DFT results

We ran r2SCAN+rVV10 on Ag1 Rh4 Te8 (F-43m) and found that its volume is 26.3 Å³ per atom. When C12H5Cl5 (P-1) is calculated with r2SCAN+rVV10, the volume is 13.8 Å³ per atom. Experimentally, it has a volume of 14.60 Å³/atom (296 K, diffraction). We ran DFT-r2SCAN on Pt12 Y3 Zr1 (P4/mmm) and found that its volume is 16.9 Å³ per atom. We ran DFT-r2SCAN on Al1 La1 Mg1 Ni1 (Cmc21) and found that its volume is 20.4 Å³ per atom. We ran r2SCAN+U on As4 Ca3 Mn3 O16 (P21/c) and found that its volume is 14.0 Å³ per atom. When Cl3 Cu1 Fr1 (C2/c) is calculated with r2SCAN+rVV10, the volume is 27.2 Å³ per atom. We ran DFT-r2SCAN on Cu1 Fe4 Zr5 (P4/mmm) and found that its volume is 16.8 Å³ per atom. When Li1 Nb1 S1 Se1 (P-3m1) is calculated with DFT-r2SCAN, the volume is 17.0 Å³ per atom. We ran DFT-r2SCAN on Ag1 Ge1 Sr1 (Imm2) and found that its volume is 23.9 Å³ per atom. When F5 Gd1 Ra1 (C2/c) is calculated with DFT-r2SCAN, the volume is 16.1 Å³ per atom. When K3CeU2O9 (P3m1) is calculated with r2SCAN+U, the volume is 16.1 Å³ per atom. We ran r2SCAN+U on Al1 As1 Cr1 O6 (P-31c) and found that its volume is 9.1 Å³ per atom.